Computed values

r2SCAN+D4 predicts that C28H30O2S2 (P-1) (remark: doubtful: the cell isn't fully relaxed) has a theoretical Eg^dir of 0.932 eV.
DFT-r2SCAN predicts that Zr2TiV6Mn3 (Immm) (uniaxial strain ∥ [001]: -1%) has an electronic DOS in a window of about ±0.4 eV centered on the Fermi energy of 0.974 states/eV per atom, an elastic strain energy of 0.903 meV per atom and a uniaxial stress σ (positive in tension) of -2.244 GPa.
DFT-r2SCAN predicts that ScIrRu2 (P4/mmm) has a volume per atom of 14.9 A^3/atom.
DFT-HSE06 predicts that Pd2Cd (C2/m) (remark: without LO-TO splitting) has a highest optical phonon frequency at Γ of 192 1/cm.
PBEsol+DMFT gives PdPt2AgO6 (Cmmm) (+2.4% biaxial strain in the (001) plane, other dimensions held) a maximum long-time d-shell magnetic moment in the paramagnetic phase of 0.000 μB, a max. instantaneous d moment of 0.845 μB and a mass enhancement factor of 1.000.
DFT-r2SCAN predicts that FeNi2Ga (P4/mmm) (at 2.5 GPa) (remark: doubtful) has a volume per atom of 11.5 A^3/atom.
DD-r2SCANH predicts that C10H20MgO12 (P-1) (at 1 GPa) has a theoretical electronic band gap of 6.11 eV.
LAK gives TaTiRu2 (P4/mmm) (remark: doubtful: it includes the strain energy of another functional's geometry) a heat of formation of -0.65 eV atom⁻¹.
DFT-PBEsol gives IrCo4Pt2 (R3m) a density of 15.44 g cm⁻³, a nearest-neighbor distance averaged over all atoms of 2.492 angstrom, a lattice parameter a of 2.635 angstrom, a unit cell dimension c of 43.89 angstrom and an average distance from the Pt site to its 12 nearest neighbors of 2.660 angstrom.
WC predicts that Pd4Zn3Al (I4/mmm) has an electronic DOS in a window of about ±0.2 eV centered on the Fermi energy of 0.369 states/eV per atom.
DFT-PBEsol gives ordered TiNiSi0.5Ge0.5 (P2_1/m) (under 4 GPa pressure) a theoretical electronic band gap of 0.00 eV.
AM05 predicts that MnRh2In (P4/mmm) (-2% biaxial strain in the (001) plane) has an electronic DOS in a window of about ±0.2 eV centered on the Fermi energy of 0.655 states/eV per atom, a mean carrier speed at the Fermi energy of 2.558 10⁵ m/s, a spin polarization around the Fermi energy of 70.89 % and a max. atomic spin moment ms of 3.566 μB.
DFT-HSE06 gives PbSnO3 (C2/m) (+0.75% equibiaxial strain in (001)) (remark: doubtful: the k-points may have missed a band edge, or a crossing of bands) a theoretical electronic band gap of 3.06 eV. In experiments on unstrained PbSnO3 (Fd-3m), the band gap is 2.8 eV (powder, UV-vis diffuse reflectance).
DFT-PBEsol predicts that Mg3ZnS2Se2 (P3m1) (on the lattice of Cd3ZnS2Se2) has a theoretical Eg^dir of 1.742 eV.
SevenNet-0 (machine-learned potential) predicts that a sheet of BiOI has a heat of formation of -1.08 eV atom⁻¹.
DFT (LDA) gives Al8N2AsP3Sb2 (C2) (remark: doubtful) an electron effective mass of 0.29 mₑ.
PET-OMat-S (machine-learned potential) gives LuMoO4 (C2/c) an arithmetic mean of the Voigt and Reuss shear moduli of 72.53 GPa, an isotropic Young's modulus in the Voigt–Reuss–Hill (VRH) scheme of 188.8 GPa, a νH of 0.301, an isotropic aggregate VP of 5.718 km s⁻¹, an aggregate shear-wave velocity VS of 3.049 km s⁻¹ and a Debye temperature from elastic constants of 444.4 K.
DFT-HSE06 predicts that ordered CuIn0.5Al0.5Se2 (Aem2) has a theoretical Eg^dir of 0.717 eV.
DFT-r2SCAN predicts that Cu4In4Se7S (Imm2) (-3.6% uniaxial strain along [010]) has a volume per atom of 23.8 A^3/atom.
PET-MAD-S 1.6 (machine-learned potential) gives Zr3NiO (Cmcm) (-1% equibiaxial strain in (001)) a volume per atom of 15.9 A^3/atom.
DFT-HSE06 predicts that ordered Y2Ga0.5In0.5N3 (C2/m) has a theoretical Eg^dir of 2.463 eV.
HISS predicts that TaPd2Cu (I4/mmm) has a bulk modulus B0 of 221 GPa.
PET-OMat-S (machine-learned potential) predicts that HfV3Pb2C2 (P3m1) has a volume per atom of 15.4 A^3/atom.
DFT-r2SCAN gives UB2C (R-3m) an electronic DOS in a window of about ±0.4 eV centered on the Fermi energy of 0.563 states/eV per atom, a spin polarization around the Fermi energy of 56.04 % and a max. atomic spin moment ms of 1.804 μB.
TASK gives In2Al3NP4 (R3m) (using the Ga2Al3NP4 cell parameters) a theoretical Eg^dir of 1.071 eV.
MS1 gives LiBaAgHfS4 (P-42c) a heat of formation of -1.46 eV atom⁻¹.
vdW-DF-cx predicts that NaCl3 (R-3m) (ε = +1% along [1-100], all other strain components zero) (remark: doubtful) has a harmonic average of the effective mass of holes over crystal directions of 2.542 mₑ.
PET-OMat-S (machine-learned potential) gives Mg7S5SeTe (R3m) a volume per atom of 25.0 A^3/atom.
PET-OMat-S (machine-learned potential) gives PtFeCo6 (Cmmm) a lowest zone-center optical phonon frequency (negative if imaginary) of 87.46 1/cm.
DFT-PBEsol predicts that IrHgS4 (P2/m) has a volume per atom of 18.9 A^3/atom.
DFT-HSE06 predicts that Cu2CdGeSe2Te2 (Fmm2) (-0.8% uniaxial strain along [100]) (remark: doubtful) has a theoretical Eg^dir of 0.599 eV.
DFT-r2SCAN predicts that Ru3ZnSi2 (P4/mmm) has a volume per atom of 12.7 A^3/atom.